DFT results

r²SCAN+D4 predicts that Ti3O5(OH)2 [C2/m] has a calculated band gap of 3.56 eV. Experiment gives Ti3O5(OH)2 (layered trititanate, C2/m) a band gap of 3.65 eV (nanostructure, UV-vis diffuse reflectance).
AM05, Reuss's bound, as under hydrostatic pressure gives tetragonal TlInSe₂ [I4/mcm] a bulk modulus of 24 GPa.